Calculated properties

With r2SCAN, from the Fermi surface, we obtain for Ti₃In in I4/mmm a mean free-carrier plasma frequency ω_pl of 2.20 eV.
With HSE06 hybrid DFT, we obtain for brannerite-type MgV₂O₆ a calculated electronic band gap of 4.16 eV.
Calculations on Cu₂Ta₄O₁₁ in C2/c with r2SCAN meta-GGA yield a calculated electronic band gap of 1.47 eV.
Calculations on the (0 0 1) surface plane of KAgTa₂Si₄O₁₄ in Cmm2 with r2SCAN meta-GGA (remark: may be polar) yield a surface energy σ of 0.69 J m-2.
With r2SCAN meta-GGA, we obtain for the (1 0 0) surface plane of Hf₂Ni in I4/mcm (NSP calculation) an E_vac − E_F of 3.82 eV.
With HSE06 hybrid DFT, we obtain for chalcopyrite CdSiAs2 in I-42d a calculated minimum direct band gap of 1.43 eV. Experimentally, CdSiAs2 (I-42d) has a band gap of 1.55 eV.
With Eliashberg theory (on r2SCAN's linear response, with PBEsol's spin-orbit correction), we obtain for Sr₄Al₂Ir₂SbAsO₆ in P4mm (spin-orbit: if heavy) an isotropic Eliashberg T_c of 8.9 K, an anisotropic Eliashberg Tc with the r2SCAN functional (incl. SOC correction, if any) of 9.3 K, an electron-phonon coupling constant λ of 1.29, an ω_log (r2SCAN, with any SOC correction) of 8.7 meV, an electronic heat capacity coefficient calculated with r2SCAN, after any correction for spin-orbit interaction of 24.87 mJ/(mol K²) and a clean-limit London penetration depth (r2SCAN, with any spin-orbit correction) of 143 nm.
Calculations on Zr2RuGe2 in C2/m with r2SCAN meta-GGA yield a calculated electronic band gap of 0.00 eV.
Calculations on the (0 1 0) surface plane of GaAsO₄ in Cmmm with r2SCAN meta-GGA yield a valence band maximum below the vacuum level of 8.00 eV.
Calculations on Ca₃LaGe₄ in Pmm2 with r2SCAN meta-GGA yield a ΔH_f of -0.80 eV atom⁻¹.
Calculations on Sr3PbSeS3 in Pm-3m with G0W0 with spin-orbit coupling yield a calculated electronic band gap of 1.36 eV.
Calculations on NaCuO2 in Cmcm (temperature: 300, mass of: Na, mass: 7.0) with Boltzmann equation in r2SCAN+U, with Na's mass set to 7 yield an off-diagonal fraction of the phonon thermal conductivity at 300 K in an r2SCAN+U BTE calculation with the mass of one atomic species changed of 2.59 %, a four-phonon scattering fraction for heat-carrying phonons at 300 K (BTE, r2SCAN+U, one element's mass changed) of 14.0 %, a phonon MFP at 50% κ_L accumulation at 300 K from the r2SCAN+U BTE with the atomic mass of one element modified of 16.6 nm, an a-axis phonon thermal conductivity κ_ph at T = 300 K (Boltzmann transport, r2SCAN with Hubbard U, one element's mass artificially changed) of 5.33 W/m·K, a lattice thermal conductivity along the b axis at 300 K (BTE, r2SCAN+U) with the atomic mass of one element modified of 6.56 W/m·K and a c-axis lattice thermal conductivity at 300 K from the Boltzmann transport equation in r2SCAN+U with the atomic mass of one element modified of 29.59 W/m·K.